Computed values

Q: What does GW (G₀W₀@PBEsol) give for monoclinic HfO₂?
A: The computed band gap is 5.75 eV.
Experimentally, it has a band gap of 5.7 eV (monoclinic).

Q: What does SCAN give for Sn₂BiLiO₆ [R3] (at 8 GPa)?
A: The hole mass (harmonic mean over directions) is 1.583 m_e.

Task: estimate the PBEsol result for Sn7Si [P3m1] (-0.75% biaxial strain in the (0001) plane).
Answer: energy relative to the unstrained cell 1.215 meV/atom and mean in-plane stress, positive in tension -0.785 GPa

Task: estimate the PBE result for Ge5Si9 [C2] (+1.6% biaxial strain in the (001) plane).
Answer: hole mass (harmonic mean over directions) 0.157 m_e, energy relative to the unstrained cell 5.625 meV/atom and mean in-plane stress, positive in tension 2.565 GPa

Task: estimate the PBE+U result for VCu₂InF₇ [Imma].
Answer: formation energy -2.19 eV/atom

Q: What does rigid-ion Morse (force field) give for Cr₂ZnO₄ [I4₁/amd] (remark: doubtful)?
A: The bulk modulus is 197 GPa.
As measured, Cr2ZnO4 (spinel, Fd-3m) has a bulk modulus of 183.1 GPa.

Task: estimate the PBE result for ordered Sc₀.₆In₀.₄N [Immm] (at 20 GPa).
Answer: computed band gap 0.91 eV

Q: What does PBE+D3(BJ) give for AlBNP [P-6m2] (+2% uniaxial strain along [11-20])?
A: The energy relative to the unstrained cell is 6.519 meV/atom and the uniaxial stress, positive in tension is 7.467 GPa.

Q: What does r2SCAN give for InScY₆N₈ [C2/m] (+3% uniaxial strain along [100])?
A: The volume is 14.3 Å³/atom.

Q: What does LDA give for Ti₄C₃N [Pm-3m] (+1.5% uniaxial strain along [001])?
A: The volume is 9.6 Å³/atom.

Q: What does r2SCAN give for SnC [R3m] (+1.5% biaxial strain in the (0001) plane, other dimensions held) (remark: doubtful: it includes the strain energy of another functional's geometry)?
A: The energy relative to the unstrained cell is 16.46 meV/atom.

Task: estimate the PBEsol result for VNb₄C₅ [R-3m].
Answer: volume 10.6 Å³/atom

Task: estimate the r2SCAN result for Ni₃CoSiGe₃ [Pm].
Answer: formation energy -0.28 eV/atom

Q: What does PBEsol give for antifluorite Mg₂Ge?
A: The computed smallest direct gap is 1.091 eV.
As measured, Mg2Ge (Fm-3m) has a smallest direct gap of 1.64 eV (antifluorite, E0 transition at k = 0, tentative assignment, electroreflectance).

Task: estimate the optB88-vdW result for 1T-TaSe₂ (-4.5% biaxial strain in the (0001) plane).
Answer: density of states within about 0.2 eV of the Fermi level 0.481 states/eV per atom, mean Fermi velocity 5.989 10⁵ m/s, energy relative to the unstrained cell 46.66 meV/atom and mean in-plane stress, positive in tension -8.013 GPa

Q: What does PET-MAD-S 1.6 (machine-learned potential) give for ordered LuAs₀.₇₅P₀.₂₅ [Pm-3m]?
A: The shear modulus (Hill average) is 70.07 GPa, the Young's modulus (Hill average) is 166.7 GPa, the elastic constant C11 is 211.3 GPa, the elastic constant C12 is 28.47 GPa, the elastic constant C44 is 58.60 GPa and the Poisson's ratio (Hill average) is 0.189.